First-principles data

Compound, Space group, System, Theory, Remark, Result, experiment
Zn2Cu2Ca3P4, P-3m1, -, r2SCAN meta-GGA, -, calculated minimum direct energy gap 0.595 eV, -
SnSi3, P-6m2, "+1% uniaxial strain along [0001], other dimensions held", mBEEF, doubtful: the gap is so narrow that the bands may be crossed or inverted, calculated minimum direct energy gap 0.132 eV, -
rhombohedral tricalcium silicate, -, "ε_[0001] = +0.5%, uniaxial", optB88-vdW, -, calculated minimum direct energy gap 3.424 eV, -
zinc-blende GaN, F-43m, +3% biaxial strain in the (110) plane, optB88-vdW, -, calculated minimum direct energy gap 1.102 eV, "unstrained GaN (cubic, F-43m): band gap 3.3 eV"
Ba6S5Te, C2/m, -, HSE06 hybrid DFT, -, calculated minimum direct energy gap 2.947 eV, -
GaBr2I, P6_3/mmc, -, HISS, -, calculated minimum direct energy gap 2.383 eV, -
CdMgSi2P4, I-4, -1.2% (001) biaxial strain, HSE06 hybrid DFT, -, "calculated minimum direct energy gap 2.235 eV; total energy per atom referenced to zero strain 1.949 meV/atom; average in-plane normal stress (+ tensile, − compressive) -1.256 GPa", -
ilmenite zinc metastannate, -, -, GW (G0W0@HSE06), -, calculated minimum direct energy gap 4.017 eV, "optical gap 3.7 eV (at an unstated temperature, by optical absorption)"
SrTeF6, Fm-3m, -, DD-r2SCANH, -, calculated minimum direct energy gap 8.419 eV, -
tetragonal copper(I) sulfide, -, -, HSE06 hybrid DFT, -, calculated minimum direct energy gap 1.551 eV, "Cu2S (monoclinic low chalcocite, P21/c): smallest direct gap 1.47 eV (nanostructure, film, UV-visible reflectance)"
germanium telluride, I4/m, -, HLE17, -, calculated minimum direct energy gap 0.714 eV, -
GaIn5N6, P31m, -, GW (G0W0@HSE06), -, calculated minimum direct energy gap 0.854 eV, -